Computed values

Within PBEsol, orthorhombic barium calcium arsenide (BaCa2As2) [Cmc21] (remark: doubtful) is found to have an ε_s of 22. Within PBEsol, the (10-10) facet of trigonal Eu-In-Bi compound EuIn2Bi2 [P-3m1] (13.9 Å thick layer) is found to have a net spin moment of 1.4 μ_B/atom. Within HSE06@PBE, a 2D slab of orthorhombic antimony selenide (Sb2Se3) [Pnma] (layer count 1) is found to have an electron affinity χ of 4.1 eV. Experimentally, Sb2Se3 (Pnma) has an electron affinity of 4.15 eV. Within r²SCAN, the (100) facet of orthorhombic ruthenium nickel silicide (RuNiSi2) [Pmn21] (4.5 Å thick layer) is found to have an E_surf of 2.2 J/m^2. rhombohedral Pd-Ni compound PdNi [R-3m] was studied in RPBE, where its electronic density of states near the Fermi level (within about 0.4 eV) equals 1.523 states/eV per atom, its electron spin polarization in an energy window around E_F equals -68.68 % and its largest local magnetic moment (spin contribution) equals 0.892 μB. rhombohedral chromium silicon telluride (CrSiTe3) [R-3] was studied in LDA, where its largest local magnetic moment (spin contribution) equals 2.824 μB. Experimentally, CrSiTe3 (R-3) has an ordered moment of 2.86 μB (layered rhombohedral, single crystal, for Cr, 2 K, dc magnetization). A neutral Cl vacancy (site 1 of 3) in Tl5RbCl5Br [Pmmm] (24-atom cell) was studied in r²SCAN (remark: doubtful), where its M_tot per cell equals 0.111 μB and its largest local magnetic moment (spin contribution) equals 0.006 μB. Within PBEsol, the (001) facet of epsilon-bismuth oxide (5.6 Å thick layer) is found to have an E_surf of 0.8 J/m^2.